1. tetragonal Mg3Zn2Se5 (I-4m2): PBEsol CBM effective mass 0.15 m_0
2. monoclinic Cs2OsO2F4 (C2/m), +2.4% uniaxial deformation along [001]: HSE06 calculated smallest valence-to-conduction band gap at the same k-point 3.166 eV
3. hexagonal BaAu (P63/mmc): PBEsol lowest zone-centre optic mode frequency (negative when imaginary) 49.30 cm⁻¹, phonon-limited electrical resistivity ρ_c at room temperature 14.53 uOhm cm
4. Sc3Bi2S (C2/m): r²SCAN atomic volume 24 A^3/atom
5. orthorhombic MgZn2O3 (Pmn21): r²SCAN formation energy per atom -2.0 eV per atom
6. hexagonal HfZrSbN (P-6m2): r²SCAN electrical resistivity at 300 K 30 uOhm cm
7. hexagonal YHfN (P-6m2): HSE06 average DOS within approximately ±0.2 eV of the Fermi level 0.260 states/eV per atom, arithmetic mean of the Voigt and Reuss shear moduli 83.27 GPa, Young's modulus (Voigt–Reuss–Hill average) 203.6 GPa, second-order elastic constant C11 274.1 GPa, second-order elastic constant C12 76.07 GPa, second-order elastic constant C13 42.36 GPa
8. trigonal Hf2SnS2Se4 (P3m1), +2% strain along [11-20], no Poisson relaxation: r²SCAN+D3(BJ) (remark: without LO-TO splitting) highest optical phonon frequency at Γ 324 cm⁻¹
9. GaAlSb2 (P2/m): mBJ (remark: doubtful) CBM effective mass 0.18 m_0
10. tetragonal tungstic oxide (P4/ncc), (001) in-plane biaxial strain of -1%: MACE-MPA-0 (machine-learned potential) highest Gamma-point phonon wavenumber of the calculated cell 1035 cm⁻¹, energy relative to the unstrained structure 1.304 meV atom⁻¹, ⟨σ_∥⟩ (tension positive) -1.567 GPa
11. monoclinic AlGaSe2 (Cm): r²SCAN+D3(BJ) hole effective mass (harmonic mean over directions) 0.804 m_0
12. orthorhombic lanthanum orthotantalate, (100) in-plane biaxial strain of +3%: r²SCAN+SOC atomic volume 14 A^3/atom; vs experiment: unstrained LaTaO4 (Cmc21): volume 13.61 Å³/atom (diffraction)
13. cristobalite-type aluminum orthophosphate (I-4), (001) in-plane biaxial strain of -3%: HSE06 calculated smallest valence-to-conduction band gap at the same k-point 7.694 eV, energy relative to the unstrained structure 4.051 meV atom⁻¹, ⟨σ_∥⟩ (tension positive) -1.115 GPa
14. cubic WPt3 (Pm-3m): HSE06 atomic volume 15 A^3/atom
15. rhombohedral CsK2BiF6 (R3): r²SCAN+D3(BJ)-ATM mean clamped-ion dielectric constant 2.203, n_∞ (orientational average) 1.484, extraordinary minus ordinary refractive index -0.015
16. tetragonal CuHg2AlSe4 (I-4): TASK CBM effective mass 0.09 m_0
17. tetragonal Y2RuMg (P4/mmm): PBEsol lowest zone-centre optic mode frequency (negative when imaginary) 84.56 cm⁻¹, ab-plane electron-phonon resistivity at room temperature 29.04 uOhm cm, phonon-limited electrical resistivity ρ_c at room temperature 19.89 uOhm cm, EPC constant λ 0.296, electronic mean free path ℓ at room temperature 7.122 nm
18. orthorhombic CaCuGa2Si (Imm2): HSE06 calculated E_g 0.0 eV
19. tetragonal Ba2MgS2I2 (I4/mmm): SevenNet-0 (machine-learned potential) arithmetic mean of the Voigt and Reuss shear moduli 12.70 GPa, Young's modulus (Voigt–Reuss–Hill average) 33.11 GPa, second-order elastic constant C11 53.65 GPa, second-order elastic constant C12 30.15 GPa, second-order elastic constant C13 15.78 GPa, second-order elastic constant C33 34.92 GPa
20. tetragonal LaPdNiP2 (I-4m2): HSE06 calculated E_g 0.0 eV
21. Ba4CoCuAg2N2 (I4/mmm): HSE06 atomic volume 25 A^3/atom
22. rhombohedral GaAl3AsSb3 (R3m): AM05 (remark: doubtful: it includes the strain energy of another functional's geometry) formation energy per atom -0.1 eV per atom
23. cubic titanium mononitride (Pm-3m): LDA atomic volume 11 A^3/atom; vs experiment: TiN (Fm-3m): volume 9.51 Å³/atom (diffraction)
24. hexagonal CuHgAs (P63mc): SOGGA (remark: without LO-TO splitting) highest optical phonon frequency at Γ 207 cm⁻¹
25. hexagonal KHBr2 (P63/mmc): rMGGAC CBM effective mass 0.47 m_0
26. tetragonal W2ZnSi3 (P4mm): SCAN average DOS within approximately ±0.2 eV of the Fermi level 0.574 states/eV per atom
27. tetragonal TaMo3 (P4/nmm): PBEsol electrical resistivity at 300 K 5 uOhm cm
28. tetragonal LaCuZnGa2 (I-4m2): r²SCAN atomic volume 19 A^3/atom
29. hexagonal NaLiS2 (P-6m2): LDA (remark: doubtful: the gap is so narrow that the bands may be crossed or inverted) calculated E_g 0.1 eV
30. orthorhombic Au3NbSe2Te2 (Cmm2): GW (G0W0 from r²SCAN) calculated E_g 1.4 eV
31. tetragonal Ni2PtPd (P4/mmm): SevenNet-0 (machine-learned potential) formation energy per atom 0.0 eV per atom
32. trigonal Nb3TiC2Ge2 (P3m1): HSE06 calculated E_g 0.0 eV